First-principles data

Formula & Space group & System & lab value & Functional & Remark & Highest phonon wavenumber at q = 0 (without LO–TO splitting) [cm⁻¹] \\
\hline
CdSc2Te4 & I-4, #82 & - & - & SevenNet-l3i5 (machine-learned potential) & without LO-TO splitting & 231 \\
ordered Sn0.25Ge0.5625Si0.1875 & P3m1, #156 & - & - & PBEsol & without LO-TO splitting & 374 \\
YScTa2O8 & I-4, #82 & - & - & MACE-MPA-0 (machine-learned potential) & without LO-TO splitting & 781 \\
HfTe2 & P-3m1 & - & - & LDA & without LO-TO splitting & 188 \\
CoAl2 & P-3m1, #164 & at 2 GPa & - & EAM (force field) & without LO-TO splitting & 362 \\
ordered Hf0.5Ti0.5N & P4/mmm, #123 & +3% biaxial strain in the (001) plane, other dimensions held & - & PET-OMat-S (machine-learned potential) & without LO-TO splitting & 514 \\
rock-salt titanium nitride & - & - & - & r²SCAN & without LO-TO splitting & 526 \\
lonsdaleite silicon & - & -0.5% biaxial strain in the (10-10) plane & unstrained Si (4-layer polytype, P63/mmc): highest zone-centre phonon 516 cm⁻¹ (powder, Raman at room temperature) & LAK & without LO-TO splitting & 525 \\